* AlBNP (P-6m2), at 1 gigapascals: HSE06@PBE theoretical smallest direct gap 1.181 eV
* 2H-WSe2 (P6_3/mmc): GW (G0W0 from LDA) (remark: doubtful) theoretical smallest direct gap 1.924 eV; vs measured: smallest direct gap 1.62 eV (spectroscopic ellipsometry)
* ScCu3Al2O6 (C2/m): HSE03 theoretical smallest direct gap 3.359 eV
* GeO2 (C2/c): HSE06@PBE theoretical smallest direct gap 5.225 eV; vs measured: GeO2 (rutile, P42/mnm): band gap 4.68 eV
* GaBAs2 (R3m): PBE theoretical smallest direct gap 0.192 eV
* ordered Hf1.5Ti1.5N2O3 (Cm), +2.4% equibiaxial strain in (001), other strain components zero: r2SCAN theoretical smallest direct gap 2.405 eV
* Hf3SnO8 (P4/mmm), fixed Hf3GeO8 cell: PBEsol0 theoretical smallest direct gap 4.001 eV
* MgHgS2 (R3m), -1.2% biaxial strain in the (0001) plane: HSE06@PBE theoretical smallest direct gap 1.746 eV